We ran r²SCAN on the (101) surface of ZrO2 (space group P42/nmc) and found that its valence band maximum below the vacuum level is 7.26 eV.

When CaSbO2Cl (space group Cmcm) is calculated with r²SCAN+rVV10, the volume per atom is 16.9 A^3/atom.

When CdSn2Sb2 (space group R-3m) is calculated with r²SCAN+rVV10, the G is 8 GPa and the Young's modulus is 22 GPa.

When TlGaSe₂ (space group I4/mcm) is calculated with r²SCAN, the volume per atom is 26.7 A^3/atom. As measured, TlGaSe2 (I4/mcm) has a volume of 26.01 Å³/atom (diffraction).

We ran Boltzmann equation in r²SCAN on Be4Te3Se (space group P-4m2) and found that its relative coherence contribution to the lattice thermal conductivity at room temperature (BTE, r2SCAN) is 0.23 %, its max-to-min anisotropy ratio of the phonon thermal conductivity at room temperature from r²SCAN BTE calculations is 1.46, its minimum principal component of κph(300 K) from the BTE at the r²SCAN level is 30.46 W/m·K, its mean ratio of phonon line width to phonon frequency at room temperature (DFT-BTE, r2SCAN) is 0.35 % and its r2SCAN direction-averaged lattice thermal conductivity κL at room temperature is 39.7 W/m·K.

We ran r²SCAN on Ag₃Sb (space group Pmmn) and found that its compression modulus is 84 GPa.

We ran r²SCAN on Ag₂ZnSiTeS₃ (space group Cm) and found that its compression modulus is 60 GPa.

We ran r²SCAN+rVV10 on the (110) surface of Li4HgBi3 (space group P4/mmm) and found that its surface energy is 0.51 J/m^2.

When Ca₂GaGe (space group Amm2) is calculated with r²SCAN, from the Fermi surface, the mean free-carrier plasma frequency ωpl is 2.61 eV.

We ran r²SCAN, with independent particles on Pt₂CuAl (space group P4/mmm) and found that its Im(ñ) of the film at 365 nm is 2.64 and its real part of the film's complex refractive index at 365 nm is 2.05.

When CuGaO₃ (space group C2/m) is calculated with r²SCAN+U, the D_calc is 5.59 g/cm³ and the decomposition energy (negative if stable) is 235 meV/atom.

We ran r²SCAN+rVV10 on CaB₂O₄(I) and found that its formation energy from the elements is -2.95 eV per atom. When it is measured, the formation enthalpy is -2031 kJ/mol (orthorhombic).

When Pb₂WO₅ (space group P2₁/c) (gap: HSE06) is calculated with the Bethe-Salpeter equation (on r²SCAN's bands), the S1 exciton binding energy (BSE) is 0.518 eV and the energy of the first non-dark singlet exciton relative to the lowest singlet is 15 meV.

We ran r²SCAN+rVV10 on the (101̄3) surface of TmAgTe₂ (space group P3̄m1) and found that its surface energy is 0.56 J/m^2.

We ran Slack's formula on r²SCAN's elastic constants on Al₄CO₄ (space group Cmc2₁) and found that its lattice thermal conductivity estimated with the Slack equation at room temperature is 10.9 W/m·K.

When Cu2ZnSiSe2S2 (space group C2) is calculated with r²SCAN, the D_calc is 4.72 g/cm³, the decomposition energy (negative if stable) is 8 meV/atom and the cohesive energy of the solid is 3.69 eV per atom.

When AgCdAlTe3 (space group C2221) is calculated with r²SCAN, on the structure from HSEsol, the ion-clamped dielectric constant from the r2SCAN meta-GGA is 7.56.

When BaZnCl₄ (space group Pnna) is calculated with HSE06+D3, the volume per atom is 27.6 A^3/atom. When BaZnCl4 (Pbcn) is measured, the volume is 28.37 Å³/atom (diffraction).

When Y2CuAl3 (space group R-3m) is calculated with r²SCAN, the volume per atom is 19.3 A^3/atom.

We ran r²SCAN+rVV10 on Hg₅Ga₂Te₈ (space group I4̄m2) and found that its D_calc is 7.24 g/cm³, its decomposition energy (negative if stable) is 5 meV/atom and its cohesive energy of the solid is 2.23 eV per atom. In experiments on Hg5Ga2Te8 (sphalerite type, F-43m), the density is 7.3305 g/cm³ (X-ray density).

We ran r²SCAN on the (100) surface of K₃Pt₄Pb₄ (space group I4̄3m) and found that its surface energy is 0.54 J/m^2.

When LiMn2O(PO4)2 (space group Pnma) is calculated with r²SCAN+U, the calculated electronic band gap is 0.65 eV.

When MoCoB2 (space group Pnma) is calculated with linear response in PBEsol, the electron-phonon interaction constant λ is 0.58.

We ran r²SCAN on Cr₃Mn₈Si₈ (space group Pnma) and found that its volume per atom is 12.3 A^3/atom.

We ran PBE0 on La₃YO₆ (space group R3̄) (remark: without LO-TO splitting) and found that its highest optical phonon frequency at Γ is 564 cm-1.

When SrV₄O₉ (space group P4/n) is calculated with Boltzmann equation in r²SCAN+U, the wave-like tunneling fraction of the lattice thermal conductivity at room temperature from the Boltzmann transport equation with r2SCAN+U is 6.39 % and the mean relative phonon linewidth at room temperature (BTE, r2SCAN+U) is 1.27 %.

We ran r²SCAN+rVV10 on MgAlH₅ (space group C222₁) and found that its D_calc is 1.52 g/cm³, its decomposition energy (negative if stable) is 8 meV/atom and its cohesive energy of the solid is 2.62 eV per atom.

We ran r²SCAN on Ba2PrOsO6 (space group C2/m) (remark: 4f moments left out) and found that its net spin moment is 0.00 μB/atom.

We ran r²SCAN on K2AgVSe4 (space group Fddd) and found that its D_calc is 3.94 g/cm³, its decomposition energy (negative if stable) is -27 meV/atom and its cohesive energy of the solid is 3.43 eV per atom.

We ran HSE06 with spin-orbit coupling where it matters, averaged at 300 K, over all directions on SnAs₂S₆ (space group R3) and found that its average effective mass of holes with the HSE06 hybrid functional is 1.53 m_e.

We ran r²SCAN+rVV10 on GaSb2Te (space group P4/mmm) and found that its D_calc is 6.71 g/cm³, its decomposition energy (negative if stable) is 163 meV/atom, its cohesive energy of the solid is 2.83 eV per atom and its DOS at the Fermi level is 0.52 per eV per atom.

We ran perturbation theory (r²SCAN) on AgPN₂ (space group I4̄2d) (temperature: 900, bands: hse06, carriers: holes, doping: 19) and found that its ion-clamped dielectric constant passed to AMSET is 5.5.